Computed values

Within LDA, IrAg in R-3m is found to have a heat of formation of 0.37 eV/atom.
Within MACE-MPA-0 (machine-learned potential), YScFe2O6 in P-3m1 is found to have a bulk modulus of 147 GPa.
Within r2SCAN, Fe in P4_132 is found to have an electronic DOS in a window of about ±0.4 eV centered on the Fermi energy of 0.682 states/eV per atom, a spin polarisation in the vicinity of the Fermi level of -52.17 % and a maximum local spin moment of 2.770 μB. Experiment gives Fe (γ, Fm-3m) an ordered moment of 0.7 μB (for Fe, neutron diffraction).
Within PBE+D4, Mg7Li in P-6m2 (-1% equibiaxial strain in (0001)) is found to have a volume of 21.7 A^3/atom.
Within PBEsol, RuTiS4 in Cmmm (at 2.5 GPa) is found to have a distance from ruthenium to the furthest atom in its first coordination sphere of 2.329 Å and a relative volume change of -2.024 %.
Within r2SCAN, Pd2GeIn in C222 (at p = 5 GPa) is found to have a unit-cell edge length a of 2.963 Å, a b-axis lattice constant of 8.557 Å, a lattice constant c of 5.270 Å, a ρ_calc of 9.949 g/cm3, an average nearest-neighbour interatomic distance of 2.598 Å and a shortest Pd–X distance (X in the first shell) of 2.576 Å.
Within PBEsol, Co2PtNiSi4 in Pm (-3% equibiaxial strain in (001), other strain components zero) is found to have a calculated energy gap of 0.00 eV.
CoNi2Si6 in Immm was studied in LDA, where its electronic DOS in a window of about ±0.2 eV centered on the Fermi energy equals 0.152 states/eV per atom.
Mo4SSe7 in P3m1 (-1% equibiaxial strain in (0001)) was studied in GFN1-xTB (tight binding) (remark: doubtful: it relaxed to a cell whose proportions differ from the given one's by over 8%), where its calculated energy gap equals 0.68 eV.
Within PBE+D3(BJ), In3GaSe2S2 in P3m1 (+4.5% equibiaxial strain in (0001)) is found to have a strain along the (0001) plane normal of -4.089 %.
ScZnAlO4 in R3m was studied in MACE-MPA-0 (machine-learned potential) (remark: without LO-TO splitting), where its highest Γ-point phonon frequency equals 727 cm-1.
Within PBE+D3, PbSi4C5 in R3m (+1.2% biaxial strain in the (0001) plane) is found to have a calculated energy gap of 0.39 eV.
Within PBEsol, Cu2FeSnS4 in Fmm2 (+1% uniaxial strain along [100]) is found to have a unit-cell edge length a of 7.679 Å, a b-axis lattice constant of 7.610 Å, a lattice constant c of 10.45 Å, a ρ_calc of 4.677 g/cm3, an average nearest-neighbour interatomic distance of 2.281 Å and a shortest Fe–X distance (X in the first shell) of 2.245 Å. In the lab, unstrained Cu2FeSnS4 (tetragonal (stannite), I-42m) shows a density of 4.44 g/cm³ (calculated from lattice parameters, X-ray).
LiCdH2 in P4/mmm (at 2.5 GPa) was studied in vdW-DF-cx, where its volume equals 11.0 A^3/atom.
Within PBEsol, Ge3Sn3N8 in R-3m is found to have a heat of formation of 0.05 eV/atom.
Within PBEsol, InAlAsP in Pmm2 (under uniaxial strain of -1% in the [100] direction) is found to have a calculated minimum direct band gap of 0.750 eV.
IrCo4Ni2 in Cm was studied in LDA, where its shortest Ir–X distance (X in the first shell) equals 2.480 Å and its distance from iridium to the furthest atom in its first coordination sphere equals 2.535 Å.
Mn3GaN in P4/mmm was studied in MACE-MPA-0 (machine-learned potential) (remark: not the ground state), where its volume equals 11.0 A^3/atom. In the lab, Mn3GaN (Pm-3m) shows a volume of 11.85 Å³/atom (diffraction).
Within PBEsol, tetragonal rutile SnO2 (under uniaxial strain of -3% in the [001] direction) is found to have an energy difference ΔE with respect to the unstrained lattice of 10.97 meV per atom and a uniaxial normal stress (compression negative) of -9.745 GPa.
Within LDA, Ca3HgCu2O6 in P2/m is found to have a heat of formation of -2.03 eV/atom.
Within PBE, hexagonal BaVSe3 in P6_3/mmc (ferromagnetically ordered) is found to have a unit-cell edge length a of 7.012 Å, a lattice constant c of 5.980 Å, a ρ_calc of 5.546 g/cm3 and an average nearest-neighbour interatomic distance of 2.715 Å. As measured, BaVSe3 (P63/mmc) has a = 6.999, c = 5.862 Å (diffraction).
Within PBE, beta-quartz SiO2 is found to have a heat of formation of -2.80 eV/atom. In experiments on SiO2 (low-temperature quartz, P3121), the formation enthalpy is -911.5 kJ/mol (298 K).
GeSiO4 in Cmmm (ε = +2.4% along [001], all other strain components zero) was studied in GW (G0W0@PBE), where its calculated energy gap equals 5.00 eV.
GaB3N2P2 in Imm2 (-0.8% equibiaxial strain in (010)) was studied in MACE-MPA-0+D3(BJ) (machine-learned potential) (remark: doubtful: it relaxed to a cell whose proportions differ from the given one's by over 8%), where its volume equals 13.4 A^3/atom.
Mg4SiGe in R-3m (+1.6% equibiaxial strain in (0001), other strain components zero) was studied in PET-MAD-S 1.6 (machine-learned potential), where its energy difference ΔE with respect to the unstrained lattice equals 4.761 meV per atom and its mean in-plane stress σ∥ (positive = tensile) equals 2.130 GPa.
Within PBE, GaAlAsSb in R3m is found to have a lowest zone-center optical phonon frequency (negative if imaginary) of 55.96 cm-1.
Within PBE+D3, bayerite H3AlO3 (-3% equibiaxial strain in (100)) is found to have a me* of 0.44 m_0.
Within LDA+SOC, Zn6GaSb in P-6m2 (remark: doubtful: it includes the strain energy of another functional's geometry) is found to have a heat of formation of 0.20 eV/atom.
Within PBE, Co2HgCd in Fm-3m (remark: not the ground state) is found to have a volume of 15.6 A^3/atom.
ZrWMo in Imma (-0.5% equibiaxial strain in (001)) was studied in MACE-MPA-0 (machine-learned potential), where its volume equals 18.5 A^3/atom.
Si3Ge2Sn in P3m1 (+1.2% equibiaxial strain in (0001)) was studied in PBEsol, where its strain along the (0001) plane normal equals -0.520 %.
Within PBE+D3(BJ), WNbS3Se in P3m1 is found to have an electronic DOS in a window of about ±0.2 eV centered on the Fermi energy of 0.459 states/eV per atom.